Calculated properties

Crystal & Symmetry & System & Theory & Remark & Result & observed \\
\hline
Ti₂V₃Ni & R3̄m & - & PBEsol+DMFT & - & largest long-lived d-shell local moment in the paramagnetic state 0.208 μ_B; instantaneous d-shell moment (maximum over sites) 1.914 μ_B; m*/m_band 1.278 & - \\
Cu₂InGaTe₄ & I4̄2m & +1% biaxial strain in the (001) plane & N12 & - & cell volume per atom 28.7 Å^3/atom & - \\
ordered Cs₀.₂₅Rb₀.₇₅I₂ & Cm & - & r2SCAN & doubtful & hole effective mass (harmonic mean over directions) 0.441 mₑ & - \\
MgScPtAg & F4̄3m & - & M06-SX & - & calculated band gap 0.00 eV & - \\
KAgZnSeS & P1̄ & - & PBEsol & doubtful: it relaxed to a cell whose proportions differ from the given one's by over 8% & cell volume per atom 24.8 Å^3/atom & - \\
ZrNiCuAl & P6̄m2 & - & PET-OMat-S (machine-learned potential) & - & cell volume per atom 15.1 Å^3/atom & - \\
LiIn2SbTe2 & I-4m2 & -1.5% biaxial strain in the (110) plane & TM & - & calculated band gap 0.63 eV & - \\
CaAuSb & P6₃mc & - & HSE06 & - & cell volume per atom 25.1 Å^3/atom & CaAuSb (P63/mmc): volume 23.85 Å³/atom (diffraction) \\
FrCuO₂ & Cmcm & - & r2SCAN & - & mean electronic dielectric constant ε∞ 3.763; n∞ (orientational average) 1.940 & - \\
Ba₂GdTaO₆ & Fm3̄m & - & PBEsol & - & crystallographic density Dx 7.736 g/cm³; mean nearest-neighbor separation 2.218 Å; length of lattice vector a 8.475 Å; Gd-site bond length averaged over the 6 nearest neighbours 2.247 Å & - \\
ordered CaAs₀.₂₅P₂.₇₅ & P1 & -1% biaxial strain in the (100) plane & PBEsol & doubtful & static εr 21.5 & - \\
CGe2Si5 & Pmm2 & - & MACE-MPA-0 (machine-learned potential) & - & cell volume per atom 18.1 Å^3/atom & - \\
Ti₃Pt₃GeSi₂ & Imm2 & - & PBEsol & doubtful & mean electronic dielectric constant ε∞ 18.35; orientation-averaged phonon thermal conductivity at room temperature 23.93 W/mK; isotropic average of the lattice thermal conductivity tensor at room temperature in the absence of isotopic disorder 24.50 W/mK; n∞ (orientational average) 4.284 & - \\
YPb2SbO6 & C2/m & +1.5% shear strain between [001] and [010] & HSE06 & without LO-TO splitting & highest-frequency Γ mode without LO–TO splitting 750 cm-1 & - \\
KInSTe & Cc & - & PBEsol & without LO-TO splitting & highest-frequency Γ mode without LO–TO splitting 327 cm-1 & - \\
PtAl & Pnma & - & r2SCAN & doubtful: it relaxed to a cell whose proportions differ from the given one's by over 8% & heat of formation -1.01 eV per atom & PtAl (P213): formation enthalpy -47.95 kcal/mol (298 K) \\
Al₆AsSb₅ & P3m1 & - & PBEsol & - & crystallographic density Dx 4.166 g/cm³; mean nearest-neighbor separation 2.611 Å; length of lattice vector a 4.300 Å; c-axis length 21.05 Å; Al-site bond length averaged over the 4 nearest neighbours 2.633 Å & - \\
CaScAs & P4/nmm & - & MACE-MPA-0 (machine-learned potential) & - & heat of formation -0.94 eV per atom & - \\
NbRuSi2 & P4/nmm & - & PET-OMat-S (machine-learned potential) & - & modulus of rigidity (Hill average) 93.09 GPa; polycrystalline Young's modulus (Hill) 233.1 GPa; C11 245.0 GPa; C12 107.0 GPa; C13 113.1 GPa; C33 254.4 GPa & - \\
Mo2SiP & P4mm & - & PBEsol & - & elastic Debye temperature θD 620.1 K & - \\
GaAl₂As₃ & I4̄m2 & -2% uniaxial strain along [001] & optPBE-vdW & - & cell volume per atom 23.7 Å^3/atom & - \\
α-GeTe & R3m & at 1 GPa & r2SCAN & - & cell volume per atom 27.1 Å^3/atom & GeTe (Fm-3m) at ambient pressure: volume 27.16 Å³/atom (diffraction) \\
Ba₂GaTaO₆ & P4/mmm & - & PET-OMAD-S (machine-learned potential) & - & compression modulus 153 GPa & - \\
2H-GaSb & - & - & LDA & - & heat of formation -0.13 eV per atom & GaSb (F-43m): formation enthalpy -41.9 kJ/mol, or -0.217 eV per atom \\
RbNaS & P6̄m2 & - & MACE-MPA-0 (machine-learned potential) & - & lowest q = 0 optical phonon frequency ν_opt (minus sign if imaginary) 36.06 cm-1 & - \\
TaBiO₅ & C2/c & - & TM & - & heat of formation -1.68 eV per atom & - \\
beta-As₂Te₃ & - & -4.5% uniaxial strain along [0001], other dimensions held & rVV10 & without LO-TO splitting & highest-frequency Γ mode without LO–TO splitting 181 cm-1 & unstrained As2Te3 (R-3m): highest zone-centre phonon 198.3 cm⁻¹ (powder, 295 K, Raman scattering) \\
V₂Ru & P4/mmm & - & HSE06 & - & heat of formation -0.42 eV per atom & - \\
GaBNAs & Pmc2₁ & - & LDA & - & electronic density of states near the Fermi level (within about 0.2 eV) 0.058 states/eV per atom & - \\
CsGaTe2 & C2 & - & DD-PBE0 & - & calculated lowest direct bandgap 3.113 eV & - \\
Ti₂MoPt & Fm3̄m & - & r2SCAN & - & crystallographic density Dx 10.46 g/cm³; mean nearest-neighbor separation 2.712 Å; length of lattice vector a 6.263 Å; Pt-site bond length averaged over the 8 nearest neighbours 2.712 Å & - \\
CsRb₂KH₄ & Cmmm & - & HSEsol & - & calculated band gap 3.33 eV & - \\